Sn2P2Se6 (P21/c, #14), based on the r²SCAN-rVV10 crystal structure by GLLB-SC => calculated smallest direct band-gap energy Eg,dir 2.17 eV; vs experiment: band gap = 1.73 eV (single crystal)
Cd4As2I3 (Pa-3, #205) by rVV10 => calculated smallest direct band-gap energy Eg,dir 1.02 eV
zinc-blende BeSe, r2SCAN-optimized structure by B3LYP => calculated smallest direct band-gap energy Eg,dir 5.88 eV; vs experiment: smallest direct gap = 5.5 eV (zincblende, direct gap at zone centre)
La2O2Te (I4/mmm, #139) by DFT (r2SCAN) => calculated smallest direct band-gap energy Eg,dir 2.58 eV
RbY(TeO3)2 (Pnma) by B3LYP => calculated smallest direct band-gap energy Eg,dir 5.04 eV
alpha-V2O5 by SCAN => calculated smallest direct band-gap energy Eg,dir 2.42 eV; vs experiment: smallest direct gap = 2.3 eV (powder, diffuse reflectance)
ZrSrO3 (Pnma, #62) by hybrid DFT (HSE06) => calculated smallest direct band-gap energy Eg,dir 5.35 eV
BiTeI (P3m1, #156) by r2SCAN, corrected for spin-orbit coupling => calculated smallest direct band-gap energy Eg,dir 0.53 eV; vs experiment: BiTeI (P-3m1): band gap = 0.38 eV
In3AgK2Se6 (C2/c, #15) by HSEsol => calculated smallest direct band-gap energy Eg,dir 2.05 eV
Cs2AgBiBr6 (Fm-3m) by HSE06+D3 => calculated smallest direct band-gap energy Eg,dir 3.23 eV; vs experiment: Cs2AgBiBr6 (Fm-3m): smallest direct gap = 2.5 eV (film, optical absorption)
Hg3Se2Br2 (C2/m, #12), based on the r²SCAN-rVV10 crystal structure by PBE0 => calculated smallest direct band-gap energy Eg,dir 3.10 eV; vs experiment: band gap = 2.22 eV (direct)
kamiokite (Mo3Fe2O8) by HSE06+D3 (remark: D3 may have made this false) => calculated smallest direct band-gap energy Eg,dir 2.01 eV; vs experiment: optical gap = 1.0 eV (taken as a direct gap, at room temperature, from a Tauc plot of absorption, on a single crystal)
Tl3AsSe3 (R3m, #160), based on the r²SCAN-rVV10 crystal structure by G0W0 from PBE => calculated smallest direct band-gap energy Eg,dir 1.21 eV; vs experiment: band gap = 1.3 eV
beta-MnS (F-43m, #216) by PBE+D3 (remark: D3 may have made this false) => calculated smallest direct band-gap energy Eg,dir 1.13 eV
GdNO5H2 (P21, #4) by vdW-DF2 => calculated smallest direct band-gap energy Eg,dir 2.96 eV
pyrochlore Ti2Y2O7, r2SCAN-optimized structure by HSE06 with spin-orbit coupling => calculated smallest direct band-gap energy Eg,dir 4.50 eV